DFT results

Calculations on Mo2 Nb1 Ta1 (Cmm2, No. 35) with MACE-MPA-0 (machine-learned potential) yield a cell volume per atom of 16.9 A^3/atom. With r2SCAN, we obtain for α-cristobalite SiO2 (P41212) (remark: doubtful: it includes the strain energy of another functional's geometry) a ΔE relative to P1 of -45.24 meV atom⁻¹. With LDA, we obtain for In3 Na1 P4 Sr1 (P-43m, No. 215) (+1% isotropic strain within the (001) plane) (remark: doubtful: the gap is so narrow that the bands may be crossed or inverted) a computed minimum direct band gap of 0.068 eV. With PBEsol, we obtain for In2 N1 P1 (Cm, No. 8) (remark: doubtful: the result may have an error that comes from the set-up or the analysis) an average first-shell bond length around the In site of 2.319 Å. Calculations on Br1 P1 Zn2 (R3m, No. 160) (+2% biaxial strain in (0001), no Poisson relaxation) with LDA yield an energy relative to the unstrained structure of 7.858 meV atom⁻¹ and an average of the two in-plane principal stresses (tension taken as positive) of 2.998 GPa. Calculations on ZnGeN2 (R3m) with PBEsol yield a cell volume per atom of 11.5 A^3/atom. Experimentally, ZnGeN2 (Pna21) has a volume of 11.40 Å³/atom (diffraction). With LDA, we obtain for Hf1 N2 Ti2 Zr1 (P2_1, No. 4) a computed bandgap of 0.00 eV. Calculations on a sheet of NbS2 with revPBE yield a heat of formation of -1.02 eV/atom. Calculations on MgCoO2 (P3m1) with PBEsol yield a volumetric mass density of 4.158 g/cm3, an average nearest-neighbour interatomic distance of 1.948 Å, a unit cell dimension a of 3.228 Å, a lattice parameter c of 15.30 Å and an average of the 4 shortest interatomic distances from the Co site of 1.954 Å. Calculations on LuF3 (lutetium(III) fluoride) (P-3m1, No. 164) (at 4 GPa) with PBEsol yield a min. optical phonon freq. at Γ (imag. as negative) of 143.7 cm^-1, a mean clamped-ion dielectric constant of 2.439, a directionally averaged long-wavelength refractive index of 1.562 and a double refraction (n_e − n_o) of 0.006. In the lab, LuF3 (Pnma) at ambient pressure shows an electronic permittivity of 2.367 (along b, 295 K, polarized infrared reflectance) and a refractive index of 1.525 (at 589 nm, only one index listed). With PBE, we obtain for Cs1 Li1 O4 Te1 (I-4, No. 82) a cell volume per atom of 21.4 A^3/atom. With PBE, we obtain for Ge2InGa3S8 (C222) a density of electronic states g(E) within roughly 0.4 eV on either side of the Fermi level of 0.224 states/eV per atom. Calculations on Al1 Ga1 Hf2 (Cmmm, No. 65) with PBE yield an aggregate shear-wave velocity V_S of 2.409 km s⁻¹ and an elastic-constant Debye temperature T_D of 301.3 K. With PBE, we obtain for AgInPCl (P-6m2) (at 2 GPa) a density of electronic states g(E) within roughly 0.2 eV on either side of the Fermi level of 0.514 states/eV per atom and a mean magnitude of the group velocity on the Fermi surface of 5.295 10⁵ m/s. With PBE, we obtain for a two-dimensional (2D) nanosheet of TaSe2 (tantalum(IV) selenide) (in-plane strain: +1%, biaxial) a workfunction of 5.58 eV. Calculations on Na2GeO3 (sodium metagermanate) (Cmc2_1, No. 36) with LDA (remark: doubtful: it includes the strain energy of another functional's geometry) yield a heat of formation of -2.00 eV/atom.